DFT results

At the DFT (r2SCAN) level, AlHf₄N₄ in I4/m (in the ScHf₄N₄ lattice) (remark: doubtful: two programs disagree under PBEsol) shows a mean bond length between the Al site and its 4 nearest neighbours of 2.332 Å.
In the lab, KCuC2 (P42/mmc) shows a highest zone-centre phonon of 1959 cm⁻¹ (powder, Raman). According to DFT-LDA, KCuC₂ in P4/mmm (remark: without LO-TO splitting) has a highest optical phonon frequency at Γ of 2001 cm^-1.
At the PET-OMAD-S (machine-learned potential) level, Sr3ZnN2O in P4/mmm shows a C44 of 30.51 GPa, a Poisson's ratio from the Hill-averaged bulk and shear moduli of 0.260, a longitudinal wave speed cL in a polycrystal of 5.183 km/s, a transverse elastic wave velocity in the polycrystal of 2.953 km/s and a ΘD (elastic) of 373.0 K.
At the r2SCAN+SOC level, Ca3Sn2PbTe6 in C2/m (+0.5% biaxial strain in the (001) plane) (remark: doubtful: the gap is so narrow that the bands may be crossed or inverted) shows a calculated Eg^dir of 0.137 eV.
At the DFT (r2SCAN) level, Ir₂PtNi in I-4m2 (+1.5% (001) biaxial strain) shows a wavenumber of the lowest-lying optical phonon at the Brillouin zone centre (negative if imaginary) of 136.3 cm^-1.
According to DFT (PBEsol), Sc₂In₂AlN₅ in R-3m (P = 3 GPa) has a mean atomic volume of 11.0 Å3/atom.
According to PET-MAD-S 1.6 (machine-learned potential), LiAl₂S₃I in Cm has a bulk elastic modulus of 33 GPa.
At the DFT (r2SCAN) level, Sc₃Zr in Pm-3m shows a mean atomic volume of 24.2 Å3/atom.
According to DFT (PBEsol), Hg2SSe in I-42d has a mean atomic volume of 27.2 Å3/atom.
At the DFT-LDA level, Rb₂KAt₃ in P-3m1 shows a wavenumber of the lowest-lying optical phonon at the Brillouin zone centre (negative if imaginary) of 36.32 cm^-1.
At the DFT (r2SCAN) level, BaSbO3 in C2/m shows a wavenumber of the lowest-lying optical phonon at the Brillouin zone centre (negative if imaginary) of 18.77 cm^-1.
At the rVV10 level, CsTaOI₃Br in P1 shows a mean atomic volume of 33.4 Å3/atom.
At the DFT (r2SCAN) level, LaCo2Ga2B in P4/mmm (+1.12% shear strain between [100] and [001]) shows a DOS within ~0.2 eV of EF of 0.406 states/eV per atom, a spin polarisation of the electronic states near the Fermi level of 41.31 %, a largest on-site spin moment of 0.916 Bohr magnetons, a strain energy of 0.524 meV atom⁻¹ and a shear stress component of 0.992 GPa.
At the hybrid DFT (HSE06) level, NaHgSbSe4 in I-4 (remark: without LO-TO splitting) shows a highest optical phonon frequency at Γ of 260 cm^-1.
At the B1WC level, β-MoSi₂ (+1.2% (10-10) biaxial strain) shows a calculated Eg^dir of 1.298 eV.
At the MACE-MPA-0 (machine-learned potential) level, Mg₂Cd₃S₄Se in R3m (-1.5% (10-10) biaxial strain) shows a mean atomic volume of 25.5 Å3/atom.
According to DFT (r2SCAN), PbSn3S4 in Cmmm has a highest phonon frequency at q = 0 for the cell used in the calculation of 237.5 cm^-1.
In the lab, Na2TeO4 (phase not stated) shows a formation enthalpy of -313 kcal/mol (298 K). At the RPA@r2SCAN level, Na₂TeO₄ in I4/mmm shows a formation enthalpy of -1.53 eV per atom.
At the DFT (PBEsol) level, Pt2Au3 in R-3m (+1% biaxial strain in the (0001) plane) shows a wavenumber of the lowest-lying optical phonon at the Brillouin zone centre (negative if imaginary) of 36.03 cm^-1.
At the r2SCAN+D3(BJ) level, Cd₂OTe in I-42d shows a formation enthalpy of -0.78 eV per atom.
According to hybrid DFT (HSE06), Zr₆NiGa₂ in P-62m (P = 6 GPa) (remark: without LO-TO splitting) has a highest optical phonon frequency at Γ of 239 cm^-1.
At the DFT (PBEsol) level, Sr₂AgAl in Fm-3m (remark: without LO-TO splitting) shows a highest optical phonon frequency at Γ of 172 cm^-1.
According to LAK, RhPS in P2₁3 (remark: doubtful: it includes the strain energy of another functional's geometry) has a formation enthalpy of -0.78 eV per atom.
At the DFT (r2SCAN) level, CsPOBrCl3 in P1 shows a calculated Eg of 3.13 eV.
According to rev-vdW-DF2, Al3N2As in P3m1 has a DOS within ~0.4 eV of EF of 0.181 states/eV per atom.
According to MACE-MPA-0 (machine-learned potential), AgAlB₄ in P6/mmm (remark: without LO-TO splitting) has a highest optical phonon frequency at Γ of 663 cm^-1.
According to HISS, Sr₆Al₄AsP₇ in P1 has a calculated Eg of 2.26 eV.
According to MACE-MPA-0 (machine-learned potential), HfTi₃C₂As₂ in P3m1 has a mean atomic volume of 13.9 Å3/atom.
According to PET-OMat-S (machine-learned potential), Ca2PI in P-3m1 has a Voigt–Reuss–Hill shear modulus of 11.85 GPa, a VRH Young's modulus of 31.47 GPa, a C11 of 65.29 GPa, a C12 of 19.73 GPa, a C13 of 8.17 GPa and a C33 of 71.98 GPa.
According to DFT (PBEsol), Al₅Ni in P4/mmm has a DOS within ~0.2 eV of EF of 0.404 states/eV per atom.
According to DFT (PBEsol), KBi₂NbO₆ in C2/m has an orientationally averaged effective hole mass (harmonic average) of 1.948 mₑ, a Voigt–Reuss–Hill shear modulus of 30.09 GPa, a VRH Young's modulus of 76.72 GPa, a Poisson's ratio from the Hill-averaged bulk and shear moduli of 0.275 and a longitudinal wave speed cL in a polycrystal of 3.728 km/s.
At the HSE06+D3(BJ) level, CoRh₃O₈ in R-3m (remark: doubtful) shows a mean atomic volume of 10.9 Å3/atom.